Calculated properties

1. In$_{2}$Zn$_{2}$S$_{5}$ (P6$_{3}$mc, no. 186): HSE06 calculated band gap 0.86 eV; vs observed: optical gap = 2.5 eV (hexagonal, 300 K, from fundamental absorption edge)
2. crednerite (MnCuO$_{2}$): HSE06 calculated band gap 2.03 eV
3. LaLuP$_{2}$O$_{8}$ (I$\bar{4}$m2, no. 119): HSE06 calculated band gap 7.56 eV
4. RuCoSc$_{4}$ (I422, no. 97): r²SCAN calculated band gap 0.00 eV
5. Co$_{3}$NiNaO$_{8}$ (C2/m, no. 12): r²SCAN+U calculated band gap 1.64 eV
6. ZnScGaO4 (R3m): r²SCAN calculated band gap 2.94 eV
7. GaCaGe (P6$_{3}$/mmc, no. 194): r²SCAN calculated band gap 0.00 eV
8. Al$_{8}$SbAs$_{7}$ (F$\bar{4}$3m, no. 216): HSE06 calculated band gap 1.65 eV
9. TaLi$_{5}$O$_{5}$ (C2/m, no. 12): r²SCANh calculated band gap 5.22 eV
10. Al$_{2}$BiSe$_{4}$ (P4/nnc, no. 126): HSE06 calculated band gap 3.02 eV
11. SnZnCuAgTe$_{4}$ (I$\bar{4}$, no. 82): r²SCAN+rVV10 calculated band gap 0.00 eV
12. Pu2C3-type La$_{2}$C$_{3}$: r²SCAN calculated band gap 0.00 eV; vs observed: band gap = 0 eV (a metal, no gap)